{"compound": "TiAl3-type Pd3Ta", "method": "MACE-MPA-0 (a learned potential that was trained on PBE), at its own relaxed structure and not DFT's", "volume per atom [Å^3/atom]": 16, "experiment": "volume = 15.01 Å³/atom (diffraction)"}
{"compound": "312 MAX phase C2GeTi3", "method": "r2SCAN+D4", "rigidity modulus μ of the isotropic aggregate [GPa]": 140, "isotropic Young's modulus [GPa]": 338, "ν (polycrystalline)": 0.205, "stiffness matrix element C11 [GPa]": 383, "stiffness matrix element C12 [GPa]": 98.5, "stiffness matrix element C13 [GPa]": 100, "experiment": "shear modulus = 142 GPa, Young's modulus = 343 GPa (312 MAX phase), Poisson's ratio = 0.196 (300 K, resonant ultrasound spectroscopy)"}
{"compound": "FeAl", "space_group": "Pm-3m", "method": "vdW-DF3-opt2", "rigidity modulus μ of the isotropic aggregate [GPa]": 104, "isotropic Young's modulus [GPa]": 263, "ν (polycrystalline)": 0.263, "stiffness matrix element C11 [GPa]": 270, "stiffness matrix element C12 [GPa]": 142, "stiffness matrix element C13 [GPa]": 142, "experiment": "Young's modulus = 263 GPa (ordered bcc)"}
{"compound": "orthorhombic B2Os", "space_group": "Pmmn, #59", "method": "DFT-LDA", "bulk elastic modulus [GPa]": 342, "experiment": "bulk modulus = 365 GPa (X-ray diffraction under pressure)"}
{"compound": "Cs2AgF4", "space_group": "Cmce", "method": "r2SCAN-L", "calculated minimum direct energy gap [eV]": 1.06}
{"compound": "rock salt AsTm", "space_group": "Fm-3m, #225", "method": "PBE+D3", "E_f [eV per atom]": -1.5, "experiment": "formation enthalpy = -72.8 kcal/mol (NaCl structure)"}
{"compound": "c-N4Zr3", "space_group": "I-43d, #220", "method": "r2SCAN+D3", "calculated bandgap [eV]": 1.0, "experiment": "band gap = 1.6 eV (cubic (c-N4Zr3))"}
{"compound": "triclinic CuO4W", "method": "HSEsol", "calculated bandgap [eV]": 3.4, "experiment": "band gap = 2.3 eV"}
{"compound": "NaCl-type SrTe", "method": "PBEsol, at 300 K with vibrations, on the crystal relaxed again in that", "volume per atom [Å^3/atom]": 37}
{"compound": "PrNi5", "space_group": "P6/mmm", "method": "r2SCAN+D4", "unit-cell parameter a [Å]": 4.928, "cell parameter along the c axis [Å]": 3.918, "experiment": "a = 4.971, c = 3.972 Å (diffraction)"}
{"compound": "B2 BrCs", "method": "revPBE", "frequency of the highest optical mode at Γ with LO–TO splitting [cm⁻¹]": 90.9, "long-wavelength LO phonon frequency ω_LO [cm⁻¹]": 90.9, "experiment": "zone-centre LO phonon = 112 cm⁻¹ (infrared reflectivity oscillator fit)"}
{"compound": "CoCO3", "space_group": "R-3c", "method": "HSEsol", "calculated minimum direct energy gap [eV]": 4.49}